DFT (PBEsol) run on sellaite (F2Mg) finished: volume per atom = 10.9 Å3/atom [experiment: volume = 10.73 Å³/atom (diffraction)]
r2SCAN+D3(BJ) run on Sr4CuAg3Zn2 intermetallic (Cm), +2% biaxial strain in (001), no Poisson relaxation finished: average DOS within approximately ±0.2 eV of the Fermi level = 0.482 states/eV per atom
DFT (PBEsol) run on InCuAl2O4 (indium copper aluminum oxide) (P-6m2), -1.5% [11-20] uniaxial strain finished: volume per atom = 10.7 Å3/atom
hybrid DFT (HSE06) run on MnFe8Pd2Ni intermetallic (Pmm2), +2.4% [001] uniaxial strain finished: average DOS within approximately ±0.4 eV of the Fermi level = 0.354 states/eV per atom, degree of spin polarisation around EF = -51.02 %, largest local magnetic moment (spin contribution) = 3.647 μ_B
evGW0@r2SCAN run on SSe3Zn4 (Pmm2) finished: theoretical VBM–CBM gap = 2.93 eV
TPSSh run on Al2SbAsS6Se2 (P1) finished: theoretical VBM–CBM gap = 2.46 eV
rev-vdW-DF2 run on PtSnSe3 (platinum tin selenide) (P-1), ordered, space group P-1 finished: volume per atom = 23.7 Å3/atom
DFT (PBEsol) run on Mg2Zn3S5 (magnesium zinc sulfide) (Imm2), +1% strain along the [010] axis, no transverse cell relaxation finished: theoretical direct gap Eg,dir = 2.372 eV